DFT results

compound, symmetry, method, average volume per atom [A^3/atom], lab value
tetragonal O₅SiSr₃, "I4/mcm, no. 140", DFT-r2SCAN, 14.2, O5SiSr3 (P4/ncc): volume 14.32 Å³/atom (diffraction)